PbCdSn2Se4 (space group No. 47) | r2SCAN | volume 26.7 Å³/atom
VCo (space group No. 65) | r2SCAN | volume 11.4 Å³/atom
lithium thiogallate (space group No. 122) | LDA | volume 19.3 Å³/atom; vs measured: LiGaS2 (Pna21): volume = 19.90 Å³/atom (diffraction)
TiPd2 (space group No. 139), -1% axial strain in the [001] direction | MEAM (force field) | volume 15.1 Å³/atom
HfZrTiSe6 (space group No. 149), at a pressure of 1.5 GPa | rVV10 | volume 23.8 Å³/atom
InAl5N4As2 (space group R3) | TM | volume 15.7 Å³/atom
Cu3GeS4 (space group No. 121) | r2SCAN+SOC | volume 18.0 Å³/atom; vs measured: Cu3GeS4 (C2/c): volume = 28.57 Å³/atom (296 K, diffraction)
Co2Pt2IrAl (space group No. 99) | r2SCAN | volume 13.4 Å³/atom
Ti2TaWN2 (space group No. 99) | LDA | volume 11.8 Å³/atom
NaLiNi2O4 (space group P-1) | WC (remark: doubtful) | volume 9.1 Å³/atom
ZrCoGe (space group No. 129) | PBEsol | volume 15.3 Å³/atom
B5N2P2As (space group No. 119), at a pressure of 7.5 GPa | GFN1-xTB (tight binding) | volume 9.4 Å³/atom
TiCuB (space group No. 63), (001) biaxial strain, ε = -2.25% | MACE-MPA-0 (machine-learned potential) | volume 10.6 Å³/atom
TaMn4Ru (space group No. 216) | HSE06 | volume 12.0 Å³/atom
LuH2Cl (space group R-3m) | optPBE-vdW | volume 13.8 Å³/atom
PdNiGe (space group No. 129), +1% axial strain in the [001] direction | rMS-RPBEl | volume 13.4 Å³/atom
TaWNb2P4 (space group No. 42) | r2SCAN | volume 15.5 Å³/atom
ordered Zr0.25Ti0.75C (space group No. 221) | WC | volume 10.7 Å³/atom
TiZrTaSe6 (space group P3m1) | r2SCAN+rVV10 | volume 23.2 Å³/atom
Zr2Hf2CoIrSi4 (space group No. 21) | HSE06 | volume 17.0 Å³/atom
Pt2Pd2Cd (space group No. 71) | r2SCAN | volume 15.8 Å³/atom
BiIn3Te6 (space group No. 160) | rVV10 | volume 33.2 Å³/atom
Zn4SSe3 (space group Cm) | PBEsol | volume 21.5 Å³/atom
BaLaCuS2Se (space group No. 63) | r2SCAN | volume 26.8 Å³/atom